We ran r²SCANh on Ni<sub>5</sub>ZrO<sub>4</sub>(BO<sub>3</sub>)<sub>2</sub> (Pnma) and found that its E<sub>f</sub> is -2.19 eV atom⁻¹.
When Li<sub>3</sub>Pd<sub>2</sub>Ga (I4<sub>1</sub>/amd) is calculated with DFT-r2SCAN, the E<sub>f</sub> is -0.51 eV atom⁻¹.
We ran r²SCAN+D4 on antimony oxysulfide (P4/nmm) and found that its E<sub>f</sub> is -0.62 eV atom⁻¹.
We ran HSEsol on AgMgGaTe<sub>3</sub> (P-4) and found that its E<sub>f</sub> is -0.56 eV atom⁻¹.
When AlB2-type beryllium diboride is calculated with DFT-r2SCAN, the E<sub>f</sub> is 0.15 eV atom⁻¹. Experimentally, BeB2 (phase not stated) has a formation enthalpy of -15.5 kcal/mol (298 K).
When Hf2AgN (P6_3/mmc) is calculated with DFT-r2SCAN, the E<sub>f</sub> is -0.95 eV atom⁻¹.
When Hf<sub>2</sub>FeSi<sub>2</sub> (C2/m) is calculated with r²SCAN+rVV10, the E<sub>f</sub> is -0.77 eV atom⁻¹.
When YbMg (Pm-3m) is calculated with DFT-r2SCAN, the E<sub>f</sub> is -0.10 eV atom⁻¹.
We ran DFT-r2SCAN on CuMg2IrO6 (P21/c) and found that its E<sub>f</sub> is -1.61 eV atom⁻¹.
We ran r²SCAN+rVV10 on Mg<sub>2</sub>ZnO<sub>3</sub> (P-3m1) and found that its E<sub>f</sub> is -2.55 eV atom⁻¹.
When Li8Ta7MoO24 (Cm) is calculated with DFT-r2SCAN, the E<sub>f</sub> is -2.74 eV atom⁻¹.
We ran DFT-r2SCAN on Li<sub>3</sub>Mg<sub>4</sub>In (R-3m) and found that its E<sub>f</sub> is -0.14 eV atom⁻¹.
We ran r²SCAN+rVV10 on Sr<sub>3</sub>GeS<sub>4</sub> (Pmn2<sub>1</sub>) and found that its E<sub>f</sub> is -1.91 eV atom⁻¹.
We ran DFT-r2SCAN on Pd4Ag3 (C2/m) and found that its E<sub>f</sub> is -0.06 eV atom⁻¹.
When KNa<sub>2</sub>BN<sub>2</sub> (I4/mmm) is calculated with r²SCAN+rVV10, the E<sub>f</sub> is -0.68 eV atom⁻¹.
When nickel monosilicide (Pmmn) is calculated with DFT-r2SCAN, the E<sub>f</sub> is -0.41 eV atom⁻¹. As measured, NiSi (Pnma) has a formation enthalpy of -86.3 kJ/mol.
We ran DFT-r2SCAN on Al<sub>8</sub>C<sub>5</sub>N (R-3m) and found that its E<sub>f</sub> is -0.21 eV atom⁻¹.
When CaTi2O4-type magnesium aluminum oxide is calculated with DFT-r2SCAN, the E<sub>f</sub> is -3.16 eV atom⁻¹. As measured, MgAl2O4 (spinel, Fd-3m) has a formation enthalpy of -2299.9 kJ/mol.
When Ra<sub>5</sub>V<sub>3</sub>O<sub>12</sub>F (P6<sub>3</sub>/m) is calculated with r²SCAN+rVV10, the E<sub>f</sub> is -3.19 eV atom⁻¹.
When barium metagermanate (P2<sub>1</sub>2<sub>1</sub>2<sub>1</sub>) is calculated with DFT-HSE06, the E<sub>f</sub> is -2.36 eV atom⁻¹.
We ran B3LYP on Ba<sub>8</sub>Sr<sub>7</sub>Bi<sub>8</sub>PtIn<sub>8</sub>O<sub>48</sub> (P1) and found that its E<sub>f</sub> is -1.91 eV atom⁻¹.
When La3YTi4O14 (R-3m) is calculated with DFT-r2SCAN, the E<sub>f</sub> is -3.59 eV atom⁻¹.
When Sr2GeSe4 (Ama2) is calculated with DFT-r2SCAN, the E<sub>f</sub> is -1.51 eV atom⁻¹.
We ran DFT-r2SCAN on K<sub>2</sub>PtAs<sub>2</sub> (Cmcm) and found that its E<sub>f</sub> is -0.62 eV atom⁻¹.